Benchmark for alpha-CuInSe2

### Lattice constant a
| source | value | notes |
|---|---|---|
| hybrid DFT (HSE06) | 5.827 Å | calculated |
| DFT (r2SCAN) | 5.804 Å | calculated |
| r²SCAN+D3 | 5.771 Å | calculated |
| DFT (LDA) | 5.701 Å | calculated |
| PBE0 | 5.822 Å | calculated |
| SCAN | 5.791 Å | calculated |
| AM05 | 5.782 Å | calculated |
| BLYP | 6 Å | calculated |
| BEEF-vdW | 5.925 Å | calculated |
| DFT (PBE) | 5.869 Å | calculated |
| DFT (PBEsol) | 5.767 Å | calculated |
| r²SCANh | 5.795 Å | calculated |
| optB86b-vdW | 5.824 Å | calculated |
| PBE+D3 | 5.788 Å | calculated |
| measured | 5.78 Å | chalcopyrite, 300 K |
| measured | 5.789 Å | chalcopyrite, 298 K |
| measured | 5.79 Å | chalcopyrite |
| measured | 5.76 Å | - |

### Cohesive energy
| source | value | notes |
|---|---|---|
| r²SCAN+rVV10 | 3.58 eV/atom | calculated |
| DFT (PBE) | 3.21 eV/atom | calculated |
| DFT (r2SCAN) | 3.4 eV/atom | calculated |
| measured | 3.239 eV per atom | mass spectrometry |

### Volume
| source | value | notes |
|---|---|---|
| RPBE | 27.46 Å³/atom | calculated |
| B1WC | 23.98 Å³/atom | calculated |
| r²SCAN+D3 | 24.16 Å³/atom | calculated |
| DFT (PBEsol) | 24.13 Å³/atom | calculated |
| revPBE | 26.15 Å³/atom | calculated |
| DFT (r2SCAN) | 24.57 Å³/atom | calculated |
| MS0 | 24.47 Å³/atom | calculated |
| DFT (PBE) | 25.42 Å³/atom | calculated |
| PBEsol+U | 24.29 Å³/atom | calculated |
| DFT (LDA) | 23.64 Å³/atom | calculated |
| SevenNet-0 (machine-learned potential) | 25.43 Å³/atom | calculated |
| PBE0 | 24.81 Å³/atom | calculated |
| hybrid DFT (HSE06) | 24.88 Å³/atom | calculated |
| PW91 | 25.37 Å³/atom | calculated |
| measured | 24.26 Å³/atom | diffraction |